Calculated properties

At the r²SCAN level, Hf$_{2}$MoSi$_{2}$ in P4/mbm, No. 127 shows a shear modulus of 118 GPa and a tensile modulus of 292 GPa.
According to r²SCAN, the ZrTiAl(10$\bar{1}$3) surface in P6$_{3}$/mmc, No. 194 has a surface energy of 2.02 J m-2.
According to r²SCAN, Fe3Pt4 in I4/mmm has a ρ of 15.94 g/cc, a formation energy ΔE$_{cp}$ relative to the most competing phases of 76 meV atom⁻¹, an atomization energy per atom of 5.50 eV/atom and a total DOS at the Fermi energy of 0.55 per eV per atom.
At the HSE level, Li$_{2}$CdSiO$_{4}$ in Pmn2$_{1}$, No. 31 shows a calculated bandgap energy of 4.61 eV.
According to r2SCAN+U, SrFe$_{2}$O(PO$_{4}$)$_{2}$ in Pnma, No. 62 has a largest site-resolved magnetic moment of 4.03 μB, a magnetisation μ$_{0M}$ of 0.00 T and a magnetic energy difference ΔE = E$_{other}$ − E$_{FM}$ (lowest-energy other order) of -83 meV per magnetic atom.
At the r²SCAN level, the TaMoB(041) surface in Cmcm, No. 63 shows a work function φ of 4.93 eV.
According to r²SCAN, La$_{5}$Ga in C2/m, No. 12 has an atomic volume of 34.5 Å^3/atom.
At the HSE level, KAgP$_{2}$O$_{6}$ in P2$_{1}$/c, No. 14 shows an atomic volume of 15.4 Å^3/atom. Measurements on it find a volume of 14.85 Å³/atom (diffraction).
According to r2SCAN+rVV10, ordered ZnSe$_{0.25}$S$_{0.75}$ in I$\bar{4}$2m, No. 121 has a hydrogenic donor binding energy of 35.0 meV, an orbit radius of a donor electron in the hydrogenic model of 23.7 Å and an effective static dielectric constant seen by a point charge of 8.6.
According to r2SCAN, of the electrons alone, at long wavelengths, Ga4TiO8 in C2/m has a birefringence Δn of 0.154 and a refractive index n of 2.026.
At the HSE level, Pt$_{17}$GeO$_{36}$ in P$\bar{3}$m1, No. 164 shows a calculated bandgap energy of 2.89 eV.
According to r²SCAN, the Ba$_{2}$InGaO$_{5}$(121) surface in Imma, No. 74 has a surface energy of 1.11 J m-2.